Calculated properties

With N12-SX, we obtain for neutral V(Te) (site 2 of 2) in a sheet of ordered MoS0.5Se0.5Te (periodic cell with 36 atoms) a calculated largest gap near EF of 1.492 eV and a calculated energy gap between occupied and unoccupied states of 1.492 eV. Calculations on Sn3GeO5 (P21) with HSE06 hybrid DFT yield a calculated largest gap near EF of 2.393 eV and a calculated energy gap between occupied and unoccupied states of 2.393 eV. Experiment gives RbAgZnS2 (alloy, I4/mmm) a band gap of 2.05 eV (UV-vis diffuse reflectance). With M08-SO, we obtain for RbAgZnS2 (Cmme, no. 67) a calculated largest gap near EF of 4.894 eV and a calculated energy gap between occupied and unoccupied states of 4.894 eV. With r2SCAN+rVV10, we obtain for ordered W0.5Mo0.5S0.25Te1.75 (P1, no. 1) a calculated largest gap near EF of 0.668 eV and a calculated energy gap between occupied and unoccupied states of 0.668 eV. With r2SCAN0, we obtain for HCuOF (P21/c) a calculated largest gap near EF of 5.822 eV, a calculated energy gap between occupied and unoccupied states of 5.822 eV and a maximum site-projected spin moment of 0.809 Bohr magnetons. With HSE06 hybrid DFT, we obtain for Al(Zn) in chalcopyrite ZnGeSb2 (on 1 of 8 sublattice sites) a calculated largest gap near EF of 0.386 eV and a calculated energy gap between occupied and unoccupied states of 0.000 eV. With r2SCAN+rVV10, we obtain for Fe(Pd) in BaLa2PdO5 (P4/mbm, no. 127) (on 1 of 4 sublattice sites) a calculated largest gap near EF of 1.336 eV and a calculated energy gap between occupied and unoccupied states of 1.336 eV. Experiment gives undoped SnO2 (rutile, P42/mnm) a band gap of 3.7 eV. With Hartree-Fock, we obtain for Na substituting for Sn in rutile SnO2 (P42/mnm) (12.5% Na) (remark: doubtful) a calculated largest gap near EF of 4.953 eV. With CAM-B3LYP, we obtain for P(O) (site 2 of 3) in BaV2O6 (C2/m, no. 12) (on 1 of 36 sublattice sites) a calculated largest gap near EF of 5.032 eV, a calculated energy gap between occupied and unoccupied states of 5.032 eV, a net μ_spin per cell of 1 Bohr magnetons and a maximum site-projected spin moment of 0.384 Bohr magnetons. With r2SCAN+D3(BJ), we obtain for Cl substituting for F (site 3 of 3) in SrGaF5 (C2/c) (1 in 20) a calculated largest gap near EF of 5.475 eV and a calculated energy gap between occupied and unoccupied states of 5.475 eV. As measured, undoped Al2O3 (phase not stated) has a band gap of 8.8 eV (direct). With HSE06 hybrid DFT, we obtain for Te substituting for Al in Al2O3 (Pbcn) (1 in 16) a calculated largest gap near EF of 2.395 eV, a calculated energy gap between occupied and unoccupied states of 1.870 eV, a net μ_spin per cell of 1 Bohr magnetons and a maximum site-projected spin moment of 0.214 Bohr magnetons. Calculations on Sn(Sb) (site 1 of 2) in ordered AlAs0.6Sb0.4 (Cm, no. 8) (on 1 of 6 sublattice sites) with HSE06 hybrid DFT yield a calculated largest gap near EF of 0.964 eV and a calculated energy gap between occupied and unoccupied states of 0.000 eV. Calculations on a neutral O vacancy (next to 3 Pt) in a sheet of MnPt3O8 (36-atom cell) with HISS (remark: not the ground state) yield a calculated largest gap near EF of 3.037 eV, a calculated energy gap between occupied and unoccupied states of 3.037 eV, a net μ_spin per cell of 9 Bohr magnetons and a maximum site-projected spin moment of 2.931 Bohr magnetons. In experiments on Ca2SnO4 (Pbam), the band gap is 5.05 eV. With HSE06 hybrid DFT, we obtain for Ca2SnO4 (Pbam) a calculated largest gap near EF of 4.510 eV and a calculated energy gap between occupied and unoccupied states of 4.510 eV. Experiment gives undoped Cu2ZnSnSe4 (I-4) a band gap of 1.04 eV. Calculations on S(Se) in kesterite-type Cu2ZnSnSe4 (on 1 of 20 sublattice sites) with HSE06 hybrid DFT yield a calculated largest gap near EF of 0.897 eV and a calculated energy gap between occupied and unoccupied states of 0.897 eV. Calculations on Ge(Si) in MgCu2SiSe4 (I-42m, no. 121) (on 1 of 4 sublattice sites) with HSE06 hybrid DFT yield a calculated largest gap near EF of 1.683 eV and a calculated energy gap between occupied and unoccupied states of 1.683 eV.